Simulation summary

In2Ag2TeS3 (space group C2) / r2SCAN+rVV10 / K_0: 55 GPa
Mg3As2 (space group Ia-3) / HSE06 hybrid DFT / theoretical minimum direct band gap: 2.04 eV [measured: band gap = 2.6 eV (cubic)]
SrBi2O4 (space group C2/m) / r2SCANh / formation energy: -1.8 eV atom⁻¹
MgO2 (space group Pa-3) / HSE06 hybrid DFT / cell volume per atom: 9 Å³ per atom
strontium niobium nitride (SrNb2N4) (space group Pnma) / HSE06 hybrid DFT / theoretical minimum direct band gap: 2.32 eV / density: 6.20 g/cm³ / formation energy ΔE_cp relative to the most competing phases: 14 meV/atom
Be2ClF7 (space group Cc) / HSE06 hybrid DFT / theoretical band-gap energy: 5.8 eV
titanium cobalt tin telluride (Ti2Co2SnTe) (space group P-4m2), temperature: 300 / r2SCAN+rVV10 / maximum directional lattice thermal conductivity at 300 K from the Boltzmann transport equation with r2SCAN: 21.01 W/m·K / directionally averaged lattice thermal conductivity κ_l at 300 K for a monoisotopic composition (Peierls–Boltzmann equation, r2SCAN): 21.43 W/m·K / Γ_4ph/Γ_total of heat-carrying phonons at 300 K (r2SCAN, BTE): 3.3 % / phonon mean free path at 50% cumulative lattice thermal conductivity at 300 K (BTE, r2SCAN): 82.7 nm / κ_ph,a (300 K, r2SCAN BTE): 21.01 W/m·K / lattice thermal cond. κ_latt ∥ b (T = 300 K, r2SCAN, Boltzmann eq.): 21.01 W/m·K
intermetallic Sc3Al (space group P6_3/mmc) / a learned potential, quasi-harmonic to first order, on a structure that the potential relaxed and DFT didn't / orientationally averaged coefficient of linear thermal expansion α at 300 K from a machine-learned interatomic potential: 11.6 ppm/°C / mean linear thermal expansion coefficient from 300 to 1000 K predicted by a machine-learning potential: 12.2 ppm/°C / Grüneisen γ (300 K, ML potential): 1.31 / thermal pressure coefficient at 300 K from a machine-learning potential: 2.34 MPa/K / a-axis CTE at 300 K (MLIP): 11.8 ppm/°C / α_b (300 K, MLIP): 11.8 ppm/°C
barium platinum hafnium oxide (Ba8PtHf7O24) (space group P-3m1) / r2SCAN+rVV10 / cell volume per atom: 15 Å³ per atom
Dy2Sn2O7 (space group Fd-3m) / r2SCAN meta-GGA / rigidity modulus: 104 GPa / Young modulus: 264 GPa
Si3B4O12 (space group Fdd2) / HSE06 hybrid DFT / theoretical band-gap energy: 8.0 eV
zirconium monogermanide (space group Pnma) / r2SCAN meta-GGA / lowest principal value of ρ_e-ph at 300 K from r2SCAN with any correction for spin-orbit interaction: 25.02 μΩ-cm
AlInCu2SeS3 (space group P1), (10-1) face / r2SCAN+rVV10 / surface energy per unit area: 0.7 J/m^2
Mo2O3 (space group R-3c), temperature: 300 / Boltzmann equation in r2SCAN+U (remark: without scattering by spins) / average lattice thermal conductivity at 300 K (r2SCAN+U): 30.0 W/m·K / lowest directional κ_L at 300 K (r2SCAN+U, phonon BTE): 24.43 W/m·K / κ_L,max/κ_L,min at 300 K from the r²SCAN+U phonon BTE: 1.68
Na2B14P2O5N14H2 (space group P-1) / r2SCAN+rVV10 / theoretical minimum direct band gap: 4.98 eV
Cs5SiAs3 (space group P-62m) / r2SCAN meta-GGA / cell volume per atom: 47 Å³ per atom [measured: Cs5SiAs3 (Pnma): volume = 38.42 Å³/atom (diffraction)]